First-principles data

compound & space group & system & expt. & functional & remark & result \\
\hline
Bi2Lu3La3O6 & Cm & - & - & HSE06 hybrid DFT & - & computed energy gap 0.71 eV \\
B3P2Sb & P3m1 & +1% biaxial strain in the (0001) plane, other dimensions held & - & r2SCAN meta-GGA & - & strain energy E_s 2.996 meV per atom; mean in-plane stress (negative in compression) 3.549 GPa \\
PdSr3As4 & Immm & - & - & HSE12s & - & bulk modulus B_0 54 GPa \\
AlGa2InP4 & C2/m & - & - & r2SCAN+SOC & - & computed energy gap 0.00 eV \\
Zn2Pb4Se5Te & P-3m1 & - & - & r2SCAN meta-GGA & - & volume per atom 26.5 Å3/atom \\
AuAgNi2 & P2/m & - & - & MS-PBEl & - & total magnetic moment per atom 0.42 μB/atom \\
BiRuLa3 & R3m & - & - & r2SCAN meta-GGA & - & volume per atom 32.5 Å3/atom \\
AlInGaBAs4 & Pm & - & - & PBEsol+D4 & - & VRH shear modulus G 43.48 GPa; modulus of elasticity (Hill average) 109.9 GPa; highest zone-center phonon frequency of the computed cell 574.5 cm-1; mixing energy relative to In2GaBAs4 and Al2GaBAs4 in the Pmm2 structure 2.727 meV per atom; Poisson's ratio (Voigt–Reuss–Hill average) 0.264; hardness (Vickers, empirical estimate) 6.565 GPa \\
Ga2Cs2SeTe3 & C2 & - & - & DFT (PBEsol) & - & formation energy -0.73 eV atom⁻¹ \\
Ga2AlB2N5 & Imm2 & at 6 GPa & - & r2SCAN+rVV10 & - & volume per atom 8.6 Å3/atom \\
ordered Sr0.5Ca0.5Te & P4/mmm & - & - & HSE06 hybrid DFT & - & computed energy gap 2.42 eV \\
ordered Mg0.6Zn0.4O & R-3m & - & - & MACE-MPA-0 (machine-learned potential) & - & volume per atom 9.9 Å3/atom \\
SnHgCl6 & R-3 & - & - & DFT-LDA & without LO-TO splitting & highest-frequency Γ mode without LO–TO splitting 297 cm-1 \\
BeCN2 & I-4m2 & -1% uniaxial strain along [001] & - & r2SCAN meta-GGA & - & length of lattice vector a 2.982 angstrom; cell length c 8.502 angstrom; ρ_calc 2.154 g/cm3; mean NN distance 1.352 angstrom; shortest C nearest-neighbour distance 1.221 angstrom; longest center-to-vertex distance in the C coordination polyhedron 1.221 angstrom \\
VGaNaO4 & I-4 & - & - & DFT (PBEsol) & - & volume per atom 15.1 Å3/atom \\
Hf4C & Pm-3m & - & - & MACE-MPA-0 (machine-learned potential) & without LO-TO splitting & highest-frequency Γ mode without LO–TO splitting 422 cm-1 \\
Ga3InP2Sb2 & Pm & - & - & r2SCAN+SOC & - & formation energy -0.25 eV atom⁻¹ \\
Ga2Al3Sb2As3 & Cm & - & - & DFT (PBEsol) & - & formation energy -0.27 eV atom⁻¹ \\
CsAgBr2 & R-3m & on the lattice of RbAgBr2 & - & HSE06 hybrid DFT & - & computed energy gap 3.62 eV \\
W4MoZr & F-43m & - & - & DFT (PBEsol) & - & average DOS within approximately ±0.2 eV of the Fermi level 1.166 states/eV per atom; VRH shear modulus G 77.18 GPa; modulus of elasticity (Hill average) 209.9 GPa; C11 328.8 GPa; C12 210.0 GPa; C44 91.92 GPa \\
rock salt boron monophosphide & - & - & BP (F-43m): volume 11.68 Å³/atom (diffraction) & vdW-DF3-opt2 & - & volume per atom 10.2 Å3/atom \\
monoclinic lanthanum orthoniobate & - & - & band gap 4.35 eV (monoclinic fergusonite, powder, UV-vis diffuse reflectance) & M06 & - & computed smallest direct gap 6.271 eV \\
ordered Sn0.5Ge0.5 & P-3m1 & at 4 GPa & - & vdW-DF3-opt1 & - & average DOS within approximately ±0.2 eV of the Fermi level 0.231 states/eV per atom; average Fermi velocity 4.923 10⁵ m/s \\
SnCd3Se4 & Pm-3m & - & - & PET-OMAD-S (machine-learned potential) & - & volume per atom 23.2 Å3/atom \\
Al2CoFe & Fm-3m & at 5 GPa & - & PET-OMAD-S (machine-learned potential) & - & VRH shear modulus G 126.2 GPa; modulus of elasticity (Hill average) 314.3 GPa; C11 326.9 GPa; C12 145.5 GPa; C44 157.4 GPa; Poisson's ratio (Voigt–Reuss–Hill average) 0.246 \\
PdZrGe & P-62m & - & - & MACE-MPA-0 (machine-learned potential) & - & wavenumber of the lowest-lying optical phonon at the Brillouin zone centre (negative if imaginary) 86.78 cm-1 \\
CaTiV2O8 & I-4m2 & - & - & LDA+U & - & effective mass of electrons 1.19 mₑ \\
chalcopyrite zinc germanium dinitride & - & - & ZnGeN2 (Pna21): volume 11.40 Å³/atom (diffraction) & DFT (PBEsol) & - & volume per atom 11.3 Å3/atom \\
ZrSc2CaO6 & R-3 & - & - & DFT (PBEsol) & - & m_h* (harmonic average over directions) 2.902 mₑ; VRH shear modulus G 73.22 GPa; modulus of elasticity (Hill average) 187.0 GPa; C11 262.2 GPa; C12 104.3 GPa \\
CaY2Ag2Au & I4mm & - & - & r2SCAN+D3(BJ)-ATM & - & volume per atom 23.5 Å3/atom \\
MgCdSn2P2As2 & P1 & - & - & DFT (PBEsol) & - & volume per atom 26.3 Å3/atom \\
beta-gallia & C2/m & -1.2% biaxial strain in the (100) plane & unstrained Ga2O3 (C2/m): static permittivity 10.2 & r2SCAN meta-GGA & - & static k value 10.7 \\